crystal & space group & case & method & remark & result & experiment \\
\hline
Al8N4P2SbAs & Pm & - & DFT-LDA & doubtful: it includes the strain energy of another functional's geometry & mixing energy relative to Al4N2PAs and Al4N2PSb in the R3m structure 49.74 meV per atom & - \\
Y3PdIn2Al3 & P-62m & (10-10) surface, 18.5 Å film & DFT (PBEsol) & - & DOS within ~0.2 eV of E_F 0.529 states/eV per atom & - \\
InAlPAs & I2_12_12_1 & neutral aluminum vacancy, 32-atom cell, from the pure elements & DFT (r2SCAN) & - & ΔE_f 4.97 eV & - \\
Mg10LaPd2 & P-1 & neutral palladium vacancy, 26-atom cell & r²SCAN+SOC & - & DOS within ~0.4 eV of E_F 0.526 states/eV per atom & - \\
delafossite ScCuO2 (11-20) surface & R-3m & 6.4 Å film & hybrid DFT (HSE06) & - & computed band gap 3.58 eV & bulk ScCuO2 (3-layer polytype, R-3m): optical gap 3.88 eV (powder, UV-vis absorption spectra) \\
Cd3PI3 & Pm & - & DD-PBE0 & - & computed largest eigenvalue gap in the neighborhood of the Fermi level 2.522 eV; computed ε(lowest unoccupied) − ε(highest occupied) 2.522 eV & - \\
CsC2N5 (001) surface & C2/c & 12.0 Å film & DFT-LDA & doubtful: it includes the strain energy of another functional's geometry & specific surface energy 0.16 J/m2 & - \\
Pb4SnTe5 (100) surface & I4/mmm & 6.8 Å film & hybrid DFT (HSE06) & doubtful: it includes the strain energy of another functional's geometry & specific surface energy 0.45 J/m2 & - \\
Fr2AsOF5 & I4mm & (100) surface, 6.4 Å film & DFT (PBEsol) & - & valence band maximum below the vacuum level 5.88 eV & - \\
Co3Cu & P-6m2 & Al substituting for Co (site 2 of 4), 16.7% Al & hybrid DFT (HSE06) & doubtful: the cells may be in different spin or electronic states, so their differences needn't come from the stated change & DOS within ~0.4 eV of E_F 0.300 states/eV per atom; spin polarisation near the Fermi level -20.53 %; total spin magnetic moment of the cell 9.441 Bohr magnetons; largest local spin magnetic moment μ_spin 2.182 Bohr magnetons & - \\
AlIn3P4 & Cmce & - & DFT (r2SCAN) & - & atomic volume 20.0 Å3/atom & - \\
Ba3In2Bi4 & C2/m & - & PET-OMAD-S (machine-learned potential) & - & Hill shear modulus 10.80 GPa; isotropic Young's modulus in the Voigt–Reuss–Hill (VRH) scheme 28.25 GPa; Poisson's ratio ν_H in the Hill approximation 0.307; longitudinal sound velocity v_l (polycrystalline) 2.305 km/s; polycrystalline shear wave velocity 1.216 km/s; Debye temperature from elastic constants 121.1 K & - \\
TaMo & - & (001) film, about 11 Å thick ({110} on the underlying cubic axes), with W for the outermost Ta & DFT-LDA & - & DOS within ~0.2 eV of E_F 0.647 states/eV per atom & - \\
Hf3Zr2Se7Te3 & P3m1 & S substituting for Se (site 6 of 7), 1 in 21 & rev-vdW-DF2 & - & DOS within ~0.4 eV of E_F 0.219 states/eV per atom & - \\
MgZnTe2 & - & (110) thin film, about 11 Å thick, with Se for the outermost Te & hybrid DFT (HSE06) & - & computed band gap 2.61 eV & - \\
Co2PtNi2Al3 & Cmmm & neutral Ni vacancy, 32-atom cell & hybrid DFT (HSE06) & - & DOS within ~0.4 eV of E_F 0.411 states/eV per atom & - \\
chalcopyrite ZnSnAs2 & I-42d & - & r²SCAN+D3(BJ) & - & computed largest eigenvalue gap in the neighborhood of the Fermi level 0.401 eV; computed ε(lowest unoccupied) − ε(highest occupied) 0.401 eV & band gap 0.7 eV (polycrystal, thermal gap from Arrhenius slope of high-temperature conductivity) \\
Fr2AgAuCl6 & I4/mmm & (100) surface, 7.2 Å film & r²SCAN+rVV10 & - & computed band gap 1.71 eV & - \\
Pd7Cu5 (100) surface & C2/m & 10.8 Å film & r²SCAN+SOC & - & electron work function 4.94 eV & - \\
TaPt3Ni (001) surface & C2/c & 6.7 Å film & EAM (force field) & - & specific surface energy 2.01 J/m2 & - \\
LiPbBr3 & P21/m & - & hybrid DFT (HSE06) & - & computed largest eigenvalue gap in the neighborhood of the Fermi level 3.879 eV; computed ε(lowest unoccupied) − ε(highest occupied) 3.879 eV & - \\
In3PAs2 & Pm & - & DFT (r2SCAN) & - & Debye temperature from elastic constants 264.8 K & - \\
Ru3Co3Ni2 & Pmm2 & - & DFT (r2SCAN) & doubtful & atomic volume 11.9 Å3/atom & - \\
K2NaMnCl6 & I4/m & - & DD-PBE0 & - & computed ε(lowest unoccupied) − ε(highest occupied) 2.691 eV; largest local spin magnetic moment μ_spin 3.835 Bohr magnetons & - \\